DFT results

Formula; Symmetry; Case; Method; Remark; Result; expt.
MnWCl7; C2/m; -; r²SCAN+rVV10; -; "calculated density 3.66 g/cc; ΔE vs. competing phases 21 meV per atom; E_coh 3.62 eV/atom"; -
OsBe3B2; No. 160; -; r²SCAN; -; formation energy 0.08 eV/atom; -
VP2O7; C2; bands: r2scan; r²SCAN; -; "frontier d-band width W 0.64 eV; largest hopping integral in the frontier d bands 0.105 eV; spread of the on-site energies of the frontier d orbitals 0.23 eV"; -
CuIn5Se4S4; F-43m; -; r²SCAN+rVV10; -; "G 25 GPa; Young's modulus 67 GPa"; -
LiMnP; No. 129; -; r²SCAN+rVV10; -; V/N 16.1 Å³/atom; -
SrFe2O4; No. 155; -; r²SCAN+U; -; net magnetization 0.00 μ_B/atom; -
La4N3F3; Pmma; -; r²SCAN; -; "calculated density 6.54 g/cc; E_coh 5.92 eV/atom"; -
Li2CuFeO4; No. 119; -; r²SCAN; -; "maximum local magnetic moment 3.78 Bohr magnetons; saturation magnetic polarisation Js 0.00 T; energy of the lowest non-ferromagnetic order relative to the ferromagnetic state -86 meV per magnetic atom"; -
ZrIrGe; No. 62; -; r²SCAN; -; formation energy -0.97 eV/atom; -
211 MAX phase Nb2AlC; -; compare: mixture; RPBE; -; "volume calculated with the RPBE functional 14.88 Å³/atom; E_form (GGA-RPBE) -0.526 eV/atom"; -
CsVCl2F; No. 63; -; r²SCAN+rVV10; -; formation energy -2.40 eV/atom; -
Pb2TiTcO6; No. 38; double counting: following, kelvin: 600; PBEsol+DMFT at 600 K, paramagnetic; -; "band gap of the paramagnetic state from DMFT 0.8 eV; maximum persistent local magnetic moment along one axis in the paramagnetic state (DMFT) 2.5 Bohr magnetons; maximum instantaneous local moment along a single axis (DMFT) 2.74 Bohr magnetons"; -
La2SnO2S3; No. 12; -; GGA-PBE; -; net magnetization 0.00 μ_B/atom; -
RbAuSe2; P4/mbm; -; r²SCAN+rVV10; -; V/N 28.9 Å³/atom; -
Tm2Mn2O7; Fd-3m; -; r²SCAN+U; 4f moments left out; "maximum local magnetic moment 2.69 Bohr magnetons; saturation magnetic polarisation Js 0.59 T; energy of the lowest non-ferromagnetic order relative to the ferromagnetic state 7 meV per magnetic atom"; saturation moment per atom = 0.8636 μB (powder, 5 K, magnetization versus field)
SrAl2S4; I-4; -; HSE; -; net magnetization 0.00 μ_B/atom; -